DFT results

Crystal & Space group & System & measured & Theory & Remark & Result \\
\hline
HfZr$_2$S$_2$Se$_4$ & P3m1, No. 156 & substitutional P impurity at the Se site (PSe) (site 3 of 4), 1 in every 16 substituted & - & PBE+D3(BJ) & - & lattice parameter a 3.689 Å; lattice parameter c 17.57 Å; mean dopant-site bond length (CN = 3) 2.563 Å; change in average atomic volume -1.906 % \\
SrCaBr$_4$ & R-3m, No. 166 & (11-20) facet, t$_{film}$ = 10.4 Å & - & RPBE & - & IP 5.90 eV \\
hexagonal Ag$_2$O & P-3m1, No. 164 & - & Ag2O (Pn-3m): optical gap 1.34 eV (roughly, from a Tauc plot that assumes an indirect gap, at an unstated temperature, by diffuse reflectance, on a powder) & DFT-LDA & - & calculated band gap 0.00 eV \\
Ti$_2$WMoTe$_8$ & P3m1, No. 156 & substitutional Cl impurity at the Te site (ClTe) (site 1 of 8), 1 in every 24 substituted & - & rev-vdW-DF2 & - & average DOS within approximately ±0.4 eV of the Fermi level 0.463 states/eV per atom \\
cubic perovskite KNiF$_3$ & - & substitutional Tl impurity at the K site (TlK), 1 in every 6 substituted & - & GGA-PBEsol & - & cell spin magnetic moment 0.001 μB; largest on-site spin moment 1.508 μB \\
AlIn$_2$GaO$_6$ & R3, No. 146 & - & - & GGA-PBEsol & doubtful & hole eff. mass (directional harmonic avg.) 1.855 m0 \\
K3RbNa4Te4 & P-43m & - & - & SevenNet-0+D3(BJ) (machine-learned potential) & - & Hill shear modulus 3.13 GPa; isotropic Young's modulus in the Voigt–Reuss–Hill (VRH) scheme 8.78 GPa; largest normal-mode wavenumber at the simulation cell's Brillouin-zone center 149.2 1/cm; enthalpy of mixing ΔH$_{mix}$ from the F-43m end members RbNaTe and KNaTe 0.567 meV per atom; Poisson's ratio (Hill) 0.405; polycrystalline longitudinal sound velocity 2.607 km s⁻¹ \\
CdMg$_2$ZnS$_3$Se & Cm, No. 8 & - & - & r²SCAN+rVV10 & - & average volume per atom 23.1 A^3/atom \\
PbAs$_2$O$_6$ & P-31m, No. 162 & - & - & GGA-PBE & - & Hill shear modulus 53.15 GPa; isotropic Young's modulus in the Voigt–Reuss–Hill (VRH) scheme 137.4 GPa; c$_{11}$ 237.9 GPa; c$_{12}$ 97.75 GPa; c$_{13}$ 59.54 GPa; c$_{33}$ 136.5 GPa \\
BaAg$_2$S$_2$ & P-3m1, No. 164 & (11-20) facet, t$_{film}$ = 4.3 Å & - & GGA-PBE & doubtful: it includes the strain energy of another functional's geometry & specific surface energy 0.44 J/m^2 \\
HfMo & Cmmm & (010) surface, 12.3 Å film & - & rev-vdW-DF2 & doubtful: it includes the strain energy of another functional's geometry & specific surface energy 1.89 J/m^2 \\
Hf3NbO8 & Pmm2 & neutral F interstitial, 24-atom cell, from the pure elements & - & GGA-PBE & - & defect formation enthalpy ΔH$_f$ -2.69 eV \\
TaSi$_2$ & Fddd, No. 70 & (001) facet, t$_{film}$ = 13.0 Å & - & DFT-LDA & doubtful: it includes the strain energy of another functional's geometry & specific surface energy 2.62 J/m^2 \\
fcc Zn & - & substitutional Sn atom (SnZn), 1 in every 27 substituted & - & MACE-MPA-0 (machine-learned potential) & - & substitution energy E$_{sub}$ 0.79 eV \\
BiSbSTe2 & R3m & - & - & PBE+D3(BJ) & - & CBM effective mass 0.24 m0 \\
Ge$_3$Sn$_2$SiN$_8$ & Pm, No. 6 & - & - & PET-MAD-S 1.6 (machine-learned potential) & - & Hill shear modulus 60.35 GPa; isotropic Young's modulus in the Voigt–Reuss–Hill (VRH) scheme 161.8 GPa; largest normal-mode wavenumber at the simulation cell's Brillouin-zone center 945.8 1/cm; enthalpy of mixing ΔH$_{mix}$ from the Pm end members Ge$_3$Si$_3$N$_8$ and Ge$_3$Sn$_3$N$_8$ 15.83 meV per atom \\